AlAsInP (space group #160), +3% biaxial strain in the (0001) plane
functional: PBEsol+D3(BJ)
calculated band gap: 0.95 eV

CdNaRbS2 (space group #119)
functional: M06-SX
calculated band gap: 2.65 eV

MgAl2Se4 (space group P-42m)
functional: HISS
calculated band gap: 3.54 eV

AuB2Nb2 (space group #65)
functional: DFT-HSE06
calculated band gap: 0.00 eV

Al2GeMgN4 (space group #121), -1.5% biaxial strain in the (100) plane
functional: TASK
calculated band gap: 4.74 eV

MgHfRuCu (space group F-43m)
functional: DFT (LDA)
calculated band gap: 0.00 eV

FeIr3 (space group #69)
functional: PBEsol+DMFT
calculated band gap: 0.00 eV

I5In2K3 (space group #12)
functional: DFT-HSE06
calculated band gap: 2.89 eV

Rb2Te (space group #129)
functional: DFT-HSE06
calculated band gap: 2.38 eV
expt.: Rb2Te (phase not stated): band gap 3.3 eV

K2Li2O4Th (space group #12), -1.5% biaxial strain in the (001) plane
functional: M08-SO
calculated band gap: 6.89 eV

F6NiZr (space group #225), +1.5% biaxial strain in the (001) plane, other dimensions held
functional: DFT-HSE06
calculated band gap: 6.27 eV

TaVSi2As2 (space group P4mm)
functional: MS2
calculated band gap: 0.00 eV

AlMo2W (space group #225)
functional: DFT-PBEsol
calculated band gap: 0.00 eV

rhombohedral perovskite GaLaO3, +3.6% uniaxial strain along [1-100]
functional: B1WC
calculated band gap: 4.96 eV
expt.: unstrained GaLaO3 (Pnma): band gap 4.4 eV

GaIrTiZn (space group #216), on the lattice of MgTiIrGa
functional: DFT-HSE06
calculated band gap: 0.62 eV

As3Ga4InP2 (space group #160), +2.4% biaxial strain in the (0001) plane, other dimensions held
functional: DFT-HSE06
calculated band gap: 1.03 eV